DFT results

[PET-MAD-S 1.6 (machine-learned potential)] Sn4PbSe5 in C2/m: cell volume per atom = 27.9 A^3/atom
[DFT-r2SCAN] chalcopyrite GaCuTe2, +3% [110] uniaxial strain: cell volume per atom = 27.7 A^3/atom
[vdW-DF-C09] double perovskite Sr2AlTaO6 in Fm-3m: cell volume per atom = 11.8 A^3/atom
[vdW-DF2] Sc3BiSeTe5 in Cm, +1% biaxial strain in the (100) plane: cell volume per atom = 34.4 A^3/atom
[vdW-DF-cx] 1T-NbSe2, +0.75% [1-100] uniaxial strain: cell volume per atom = 21.8 A^3/atom; vs lab value: unstrained NbSe2 (P-6m2): volume = 22.24 Å³/atom (diffraction)
[DFT-HSE06] Ta5Nb in Cmmm: cell volume per atom = 18.1 A^3/atom
[Stillinger-Weber (force field)] Hg4Se3S in Amm2: cell volume per atom = 29.4 A^3/atom
[DFT-PBEsol] PdCo2FeN in P4/mmm: cell volume per atom = 10.6 A^3/atom
[DFT-r2SCAN] Sn3NiLa2 in Pmm2: cell volume per atom = 27.1 A^3/atom
[DFT-r2SCAN] W2VTi in P4/mmm: cell volume per atom = 15.2 A^3/atom
[DFT-PBEsol] FeY2KO6 in R-3: cell volume per atom = 13.8 A^3/atom
[DFT-PBEsol] B4PAs2Sb in Pmm2: cell volume per atom = 14.1 A^3/atom